First-principles data

compound & space group & case & method & remark & result & expt. \\
\hline
MnSe & P63/mmc & (11-20) surface, 5.6 Å film & PBEsol & not the ground state & magnetic moment per atom 2.00 Bohr magnetons per atom & - \\
Ti5Ta5Si6 & Amm2 & neutral Ti-on-Ta antisite (next to 5 Si, 6 Ta and 4 Ti), 32-atom cell, from the pure elements & HSE06 & doubtful: it includes the strain energy of another functional's geometry & formation energy -0.18 eV & - \\
Nb$_{2}$Pd$_{4}$InGa & #47 & Zn$_{\mathrm{Pd}}$ defect, 1 in every 16 substituted & r²SCAN+SOC & - & mean density of states in a window of roughly ±0.4 eV centred on E$_{F}$ 0.615 states/eV per atom & - \\
Ba$_{6}$Ni$_{2}$S$_{7}$O & #5 & - & PBEsol+U & - & largest single-site spin moment (m$_{max}$) 1.376 μB & - \\
HfNb$_{2}$Mo & #123 & Pb$_{\mathrm{Nb}}$ defect, 1 in every 16 substituted & r²SCAN & - & cell parameter a 3.265 angstrom; cell parameter along the c axis 6.938 angstrom; mean dopant–neighbour distance over the 13 closest atoms 3.074 angstrom; ΔV$_{atom}$/V$_{atom}$ 0.853 % & - \\
La$_{2}$PtGa & #11 & - & r²SCAN+SOC & doubtful: it includes the strain energy of another functional's geometry & E$_{f}$ -0.92 eV atom⁻¹ & - \\
LaTaN$_{2}$O & #11 & C$_{\mathrm{N}}$ defect (4-fold site), 1 in every 12 substituted & HISS & - & calculated width of the largest electronic gap close to E$_{F}$ 2.165 eV; calculated energy gap between occupied and unoccupied states 2.165 eV; total magnetic moment per cell 1 μB; largest single-site spin moment (m$_{max}$) 0.511 μB & undoped LaTaN2O (perovskite): optical gap = 2.0 eV (powder, from absorption onset wavelength, diffuse reflectance) \\
orthorhombic MnAl$_{6}$ & - & In$_{\mathrm{Mn}}$ defect, 1 in every 4 substituted & BEEF-vdW & - & mean density of states in a window of roughly ±0.4 eV centred on E$_{F}$ 0.414 states/eV per atom & - \\
MoTlOI4 & C2 & - & r²SCAN & not the ground state & largest single-site spin moment (m$_{max}$) 0.472 μB & - \\
Hf$_{2}$CrN$_{3}$ & #139 & (001) surface plane, t$_{film}$ = 6.6 Å & r²SCAN & - & vacuum work function 2.26 eV & - \\
SrLa$_{2}$Cu$_{6}$ & #191 & (10$\bar{1}$0) surface plane, t$_{film}$ = 6.4 Å & HSE06 & - & mean density of states in a window of roughly ±0.2 eV centred on E$_{F}$ 0.648 states/eV per atom & - \\
Y$_{4}$ZnAl$_{3}$ & #123 & - & r²SCAN & - & mean density of states in a window of roughly ±0.2 eV centred on E$_{F}$ 0.423 states/eV per atom & - \\
Y$_{5}$PdAl$_{4}$ & #123 & (110) surface plane, t$_{film}$ = 5.0 Å & r²SCAN & - & mean density of states in a window of roughly ±0.2 eV centred on E$_{F}$ 0.760 states/eV per atom & - \\
stannite-type Cu$_{2}$ZnSnSe$_{4}$ & - & - & r²SCAN & - & cell parameter a 5.690 angstrom; cell parameter along the c axis 11.42 angstrom & a = 5.692 Å (polycrystal, powder X-ray diffraction) \\
2H-WTe2 & P63/mmc & Au substituting for W, 1 in 8 & rVV10 & doubtful: the moment doesn't fit the electron count, so bands are partly filled on this k-mesh & total magnetic moment per cell 0.777 μB; largest single-site spin moment (m$_{max}$) 0.452 μB & - \\
SrCa$_{2}$Ga$_{2}$ & #127 & - & r²SCAN+SOC & doubtful & mean density of states in a window of roughly ±0.4 eV centred on E$_{F}$ 0.692 states/eV per atom & - \\
BaRhAl$_{6}$ & #123 & neutral Al$_{\mathrm{Rh}}$ defect, 32-atom supercell, elemental reference states & HSE06 & doubtful: it includes the strain energy of another functional's geometry & formation energy 2.41 eV & - \\
Mg$_{2}$Zn$_{2}$S$_{3}$Te & #8 & (010) surface plane, t$_{film}$ = 6.0 Å & r²SCAN & - & E$_{surf}$ 0.47 J/m2 & - \\
Pb$_{5}$Se$_{2}$Te$_{3}$ & #12 & In$_{\mathrm{Pb}}$ defect (next to 6 Se), 1 in every 15 substituted & BEEF-vdW & doubtful: it includes the strain energy of another functional's geometry & substitution energy E$_{sub}$ 0.70 eV & - \\
YMn2Si (yttrium manganese silicide) & #160 & neutral Mn vacancy (V_{Mn}) (site 2 of 2), 32-atom supercell, referenced to the pure elements & optPBE-vdW & doubtful: it includes the strain energy of another functional's geometry & formation energy 1.75 eV & - \\
AgCu3In & P-1 & (001) surface, 18.2 Å film & r²SCAN & doubtful: it includes the strain energy of another functional's geometry & E$_{surf}$ 1.00 J/m2 & - \\
Sb4O5Br2 & P21/c & neutral Sb vacancy (3-fold site), 44-atom cell, from the pure elements & r²SCAN+D3(BJ) & doubtful: it includes the strain energy of another functional's geometry & formation energy 4.50 eV & - \\
NaCdAs & #216 & Hg$_{\mathrm{Cd}}$ defect, Hg doping level: 25% & r²SCAN & - & cell parameter a 6.557 angstrom; mean dopant–neighbour distance over the 4 closest atoms 2.858 angstrom; ΔV$_{atom}$/V$_{atom}$ 0.293 % & - \\
ZrFe$_{4}$Si$_{2}$ & #136 & - & PBEsol+SOC & - & mean density of states in a window of roughly ±0.4 eV centred on E$_{F}$ 1.005 states/eV per atom; largest single-site spin moment (m$_{max}$) 1.480 μB; maximum on-site orbital magnetic moment (absolute value) 0.056 μB & - \\